Computed values

| formula | space group | system | method | remark | result | measured |
|---|---|---|---|---|---|---|
| antifluorite Mg2Ge | Fm-3m | - | HSE03 | - | calculated smallest direct gap 1.626 eV | smallest direct gap = 1.64 eV (antifluorite, E0 transition at k = 0, tentative assignment, electroreflectance) |
| Mo$_3$N$_4$W | P$\bar{6}$m2 | - | LDA | - | calculated band gap 0.0 eV | - |
| cubic SrTiO3 | Pm-3m | -3% uniaxial strain along [111] | MACE-MPA-0 (machine-learned potential) | - | energy relative to the unstrained cell 9.722 meV/atom; uniaxial stress, positive in tension -8.440 GPa | - |
| HgSTeZn | R3m | - | LDA | - | lattice constant a 4.192 Å; lattice constant c 20.34 Å; density 6.848 g/cm³; mean distance to the nearest neighbour 2.426 Å | - |
| TaW | P2/m | uniaxially strained by +1% along [100], zero transverse strain | PBEsol | - | density of states within about 0.2 eV of the Fermi level 0.745 states/eV per atom; energy relative to the unstrained cell 1.772 meV/atom; uniaxial stress, positive in tension 3.425 GPa | - |
| Li$_7$O$_6$Ta | R3 | - | PBE | - | calculated smallest direct gap 4.837 eV | - |
| cubic Co$_3$O$_4$ | - | - | PBE | not the ground state | largest spin moment on one atom 2.348 μB | ordered moment = 3.26 μB (spinel, powder, for Co, 4.2 K, neutron diffraction) |
| Hf$_3$SSe$_3$Te$_2$ | - | 2D sheet | r2SCAN+rVV10 | - | electron affinity 4.8 eV | - |